Computed values

Ta₅Ge₃ in No. 140 was studied in r2SCAN meta-GGA, where its lattice constant a equals 6.631 angstrom, its c lattice constant equals 12.03 angstrom, its mass per unit volume equals 14.10 g/cm^3, its mean nearest-neighbour distance equals 2.631 angstrom, its d_min(Ta–first shell) equals 2.577 angstrom and its maximum first-shell bond length around tantalum equals 3.145 angstrom. Experiment gives Ta5Ge3 (I4/mcm) a = 6.599, c = 12.01 Å (α).

A 2D sheet of BiSbSe₃ (in-plane εxx = εyy = +2.4%) was studied in SevenNet-0 (machine-learned potential), where its total energy per atom referenced to zero strain equals 6.157 meV/atom and its average in-plane stress (tensile positive) equals 1.319 N/m.

Hf₂AgIn in No. 99 was studied in DFT-LDA, where its atomic volume equals 19.6 Å³/atom.

Within WC, Th₂Si in No. 140 is found to have a DOS near EF (about ±0.2 eV) of 0.732 states/eV per atom.

MoWS₄ in No. 187 ((0001) in-plane biaxial strain of -0.5%) was studied in r2SCAN meta-GGA, where its computed minimum direct energy gap equals 1.765 eV. In experiments on unstrained Mo0.5W0.5S2 (alloy, 2H, P63/mmc), the smallest direct gap is 1.94 eV (80 K, reflectance spectroscopy).

Ti₅V₂C₂N₅ in No. 160 ((0001) in-plane biaxial strain of +3%) was studied in PET-OMAD-S (machine-learned potential), where its total energy per atom referenced to zero strain equals 24.77 meV/atom and its average in-plane stress (tensile positive) equals 13.83 GPa.

A 2D sheet of antimony oxysulfide (uniaxial strain of +4.8% in the sheet plane, transverse to the shortest primitive vector, no Poisson relaxation) was studied in DFT (PBEsol), where its computed minimum direct energy gap equals 2.006 eV.

Within DFT (PBE), 2H-copper indium oxide in No. 194 is found to have a Voigt–Reuss–Hill shear modulus of 36.23 GPa, a modulus of elasticity (Hill average) of 98.75 GPa, an elastic modulus C11 of 162.9 GPa, an elastic modulus C12 of 68.31 GPa and an elastic modulus C13 of 93.12 GPa.